Al2SeS, sheet by DFT-PBEsol (remark: doubtful) → electron affinity 4.02 eV
MgSnO3 in I4/mcm by DFT (LDA) → energy of formation -2.14 eV/atom
B2 PtTi in Pm-3m by DFT-r2SCAN → volume 15.8 Å³/atom; vs observed: volume 16.26 Å³/atom (diffraction)
GeSe, 2D slab, +1.5% equibiaxial in-plane strain by HSEsol → electron affinity 3.41 eV
ordered W0.5Mo0.5Co3 in P-6m2, under 10 GPa pressure by DFT-PBEsol → lattice constant a 4.987 Å, lattice constant c 3.993 Å, density 12.23 g/cm³, mean distance to the nearest neighbour 2.434 Å, shortest distance from W to its first shell of neighbours 2.491 Å, longest distance from W to its first shell of neighbours 2.494 Å
Zr2NbSiO8 in Cmmm by MACE-MPA-0 (machine-learned potential) → energy of formation -2.99 eV/atom
GeBi2Te4, 2D slab by PET-OMat-S (machine-learned potential) (remark: without LO-TO splitting) → top optical phonon 149 cm-1
SnSi2CGe2 in P3m1, under 8 GPa pressure by DFT-PBEsol → density 5.786 g/cm³, mean distance to the nearest neighbour 2.289 Å, shortest distance from C to its first shell of neighbours 1.816 Å, longest distance from C to its first shell of neighbours 2.218 Å, change in volume -16.32 %